When ScFe2 (Fd-3m) is measured, the volume is 14.53 Å³/atom (diffraction). At the vdW-DF3-opt2 level, C14 ScFe<sub>2</sub> (P6<sub>3</sub>/mmc, #194) shows a cell volume per atom of 13.5 A^3/atom. In the lab, HfO2 (P21/c) shows a volume of 11.53 Å³/atom (diffraction). At the vdW-DF2 level, monoclinic HfO<sub>2</sub> (P2<sub>1</sub>/c, #14) shows a cell volume per atom of 12.3 A^3/atom. According to MACE-MPA-0 (a learned potential that was trained on PBE), at its own relaxed structure and not DFT's, C15 LuFe<sub>2</sub> (Fd-3m, #227) has a cell volume per atom of 15.4 A^3/atom. According to optB86b-vdW, YTe3 (Cmcm) has a cell volume per atom of 29.9 A^3/atom. According to r²SCAN+D3, Bi<sub>2</sub>CdS<sub>4</sub> (C2/m, #12) has a cell volume per atom of 24.3 A^3/atom. In experiments on Ba2V2Te2O11 (P21/m), the volume is 16.18 Å³/atom (293 K, diffraction). According to r²SCAN+D3, Ba<sub>2</sub>V<sub>2</sub>Te<sub>2</sub>O<sub>11</sub> (P2<sub>1</sub>/m, #11) has a cell volume per atom of 16.0 A^3/atom. Experimentally, InTaO4 (P2/c) has a volume of 11.98 Å³/atom (diffraction). At the r²SCAN0 level, wolframite InTaO<sub>4</sub> (P2/c, #13) shows a cell volume per atom of 11.9 A^3/atom. In experiments on La3CuGeSe7 (P63), the volume is 25.46 Å³/atom (diffraction). At the r²SCAN+D4 level, La<sub>3</sub>CuGeSe<sub>7</sub> (P6<sub>3</sub>, #173) shows a cell volume per atom of 25.6 A^3/atom. In experiments on K (Im-3m), the volume is 71.77 Å³/atom (66 K, diffraction). According to MS2, K (Im-3m) has a cell volume per atom of 74.1 A^3/atom. When ZrI3 (P63/mcm) is measured, the volume is 37.78 Å³/atom (diffraction). At the revTPSS level, ZrI<sub>3</sub> (Pmmn, #59) (remark: it relaxed far from the starting structure) shows a cell volume per atom of 58.6 A^3/atom. At the r²SCAN+D4 level, Sr<sub>2</sub>Si<sub>5</sub>N<sub>8</sub> (Pmn2<sub>1</sub>, #31) shows a cell volume per atom of 12.0 A^3/atom. According to BLYP, CaZn<sub>2</sub>N<sub>2</sub> (P-3m1, #164) has a cell volume per atom of 13.1 A^3/atom. In experiments on NiCr2O4 (Fd-3m), the volume is 10.24 Å³/atom (302 K, diffraction). According to PBE0, nichromite (NiCr<sub>2</sub>O<sub>4</sub>) has a cell volume per atom of 10.2 A^3/atom. In experiments on CeTe3 (Ama2), the volume is 31.13 Å³/atom (diffraction). At the BEEF-vdW level, CeTe<sub>3</sub> (Cmcm, #63) shows a cell volume per atom of 32.9 A^3/atom. Measurements on TiC (Fm-3m) find a volume of 10.13 Å³/atom (diffraction). According to vdW-DF-cx, rock-salt TiC (Fm-3m) has a cell volume per atom of 10.0 A^3/atom. At the optB88-vdW level, LuAg<sub>2</sub> (I4/mmm, #139) shows a cell volume per atom of 20.4 A^3/atom. At the DFT (PBEsol) level, cubic spinel ZnGa<sub>2</sub>O<sub>4</sub> shows a cell volume per atom of 10.4 A^3/atom. Experiment gives Cu2CdSiS4 (Pmn21) a volume of 19.24 Å³/atom (diffraction). According to r²SCAN0, wurtz-stannite Cu<sub>2</sub>CdSiS<sub>4</sub> has a cell volume per atom of 19.2 A^3/atom. As measured, NiSe2 (Pa-3) has a volume of 17.65 Å³/atom (diffraction). At the rev-vdW-DF2 level, pyrite-type NiSe2 (Pa-3) shows a cell volume per atom of 17.2 A^3/atom. Experimentally, Co2TiGa (Fm-3m) has a volume of 12.50 Å³/atom (diffraction). According to r²SCAN+rVV10, Co<sub>2</sub>TiGa (Fm-3m, #225) has a cell volume per atom of 12.2 A^3/atom. In experiments on LiOH (P4/nmm), the volume is 9.08 Å³/atom (diffraction). At the DFT (PBE) level, LiOH (P4/nmm, #129) shows a cell volume per atom of 9.8 A^3/atom. Experiment gives CeCu2Si2 (I4/mmm) a volume of 16.59 Å³/atom (198 K, diffraction). According to revPBE, CeCu2Si2 (I4/mmm) has a cell volume per atom of 16.7 A^3/atom. Experiment gives ZrC (Fm-3m) a volume of 12.98 Å³/atom (298 K, diffraction). At the r2SCAN meta-GGA level, rock-salt ZrC shows a cell volume per atom of 13.1 A^3/atom. As measured, FeSb2O4 (P42/mbc) has a volume of 15.58 Å³/atom (diffraction). According to r²SCAN+D3, FeSb2O4 (P42/mbc) (remark: D3 may have made this false) has a cell volume per atom of 15.4 A^3/atom.